We ran HSE06 on the (010) surface of Zr3Ti2TaN6 (C2/m) (9.4 Å film) and found that its work function is 2.47 eV.

When a cubic cobalt diselenide(001) slab (Fd-3m) (film thickness 11.9 Å) is calculated with v2-sregTM, the work function is 5.33 eV.

We ran r2SCAN on a (10-10) film of Sc3NiAl3Si2 (about 11 Å thick (on the ordered crystal's own axes), with Mg for the outermost Sc) and found that its work function is 3.90 eV.

We ran HISS on a rhombohedral Ca-Ag-Zn-Ga compound CaAg4ZnGa2(10-10) slab (R-3m) (film thickness 6.4 Å) and found that its work function is 3.66 eV.

We ran r2SCAN on a sheet of 4Hb-TaS2 (P63/mmc) (1 layer) and found that its work function is 5.12 eV. In experiments on TaS2 (P-3m1), the work function is 5.2 eV.

When a nanosheet of tetragonal Pd5BiSe2 (palladium bismuth selenide) (I4/mmm) (2L) is calculated with rVV10, the work function is 4.79 eV.

When a (001) surface slab of thulium (~8 Å thick, outermost Tm replaced by Zr) is calculated with r2SCAN (remark: doubtful), the work function is 3.55 eV.

We ran HSE06 on the (100) face of monoclinic Sc6Zr2O (scandium zirconium oxide) (C2/m) (film thickness 5.8 Å) and found that its work function is 3.32 eV.

When a trigonal Ru-Ir compound RuIr(10-10) slab (P-3m1) (film thickness 4.7 Å) is calculated with r²SCAN+rVV10, the work function is 5.28 eV.

When the (10-10) face of hexagonal La3FeAl3Si2 (lanthanum iron aluminum silicide) (P-62m) (film thickness 18.3 Å) is calculated with HSE06, the work function is 2.96 eV.

When the (110) face of orthorhombic SrMgGe3 (strontium magnesium germanide) (Cmcm) (film thickness 8.5 Å) is calculated with PBEsol, the work function is 3.13 eV.

When a rhombohedral dibarium nitride(11-20) slab (R-3m) (film thickness 3.9 Å) is calculated with LDA, the work function is 1.98 eV.

We ran PBEsol on the (100) surface of CaRh2GaGe (I4mm) (8.3 Å film) and found that its work function is 4.20 eV.

We ran WC on a (100) surface slab of Ni-In-Sn compound Ni2InSn2 (thickness ≈ 9 Å, indexed as {100} in the underlying tetragonal cell) and found that its work function is 4.28 eV.

We ran HSE06 on a (010) film of TaMoSi (about 12 Å thick ({100} on the underlying tetragonal axes), with Ti for the outermost Ta) (remark: doubtful) and found that its work function is 3.89 eV.

When the (100) face of tetragonal SrRuSi3 (strontium ruthenium silicide) (I4mm) (film thickness 6.3 Å) is calculated with HSEsol, the work function is 3.72 eV.

When P-site Te (site 2 of 5) in a sheet of AsP5 (1 out of 25) is calculated with r2SCAN (remark: doubtful), the work function is 4.13 eV.

When the (100) face of tetragonal ScRh2Si2 (scandium rhodium silicide) (I4/mmm) (film thickness 5.9 Å) is calculated with r2SCAN, the work function is 4.49 eV.

We ran mBEEF on the (100) surface of CaMnSb2 (P4/nmm) (8.6 Å film) (remark: not the ground state; doubtful) and found that its work function is 3.94 eV.

When a tetragonal Co-Pt compound CoPt2(100) slab (I4/mmm) (film thickness 4.0 Å) is calculated with r2SCAN, the work function is 4.70 eV.

When the (11-20) face of trigonal SrRh2O6 (strontium rhodium oxide) (P-31m) (film thickness 7.8 Å) is calculated with HSE06 (remark: doubtful: this k-mesh is coarse for a metal), the work function is 6.11 eV.

We ran r2SCAN on a tetragonal Sr-Pd-Zn-Al compound SrPd2ZnAl(100) slab (I-4m2) (film thickness 8.3 Å) and found that its work function is 3.73 eV.

When the (101) face of tetragonal Sc8InS4 (scandium indium sulfide) (I4/m) (film thickness 10.3 Å) is calculated with MVS, the work function is 3.33 eV.

When a tetragonal Ti-Pd compound Ti5Pd(110) slab (P4/mmm) (film thickness 4.1 Å) is calculated with PBEsol, the work function is 4.03 eV.

We ran OFR2 on a tetragonal Pd-Au-Sn compound PdAuSn(110) slab (I4mm) (film thickness 12.5 Å) and found that its work function is 4.59 eV.

When a (010) film of MgOsO4 (about 13 Å thick ({110} on the underlying tetragonal axes), with Se for the outermost O) is calculated with HSE06 (remark: doubtful), the work function is 5.60 eV.

We ran r2SCAN on the (11-20) face of hexagonal V4AuCuC2 (vanadium gold copper carbide) (P-6m2) (film thickness 5.8 Å) and found that its work function is 4.05 eV.

We ran SG4 on the (110) surface of TiIrCoAl (P4mm) (8.5 Å film) and found that its work function is 4.58 eV.

When the (010) surface of RbKPt2O4 (Amm2) (7.1 Å film) is calculated with r2SCAN, the work function is 3.76 eV.

When the (100) surface of Co3Ni (Pmmn) (7.9 Å film) is calculated with r2SCAN, the work function is 4.92 eV.

We ran optB88-vdW on a hexagonal ordered Hf2In0.5Ga0.5N(11-20) slab (P-6m2) (film thickness 4.8 Å) and found that its work function is 3.77 eV.

When a (100) surface slab of BaNiO2 (barium nickel oxide) (~14 Å thick, outermost O replaced by Se) is calculated with optPBE-vdW, the work function is 3.94 eV.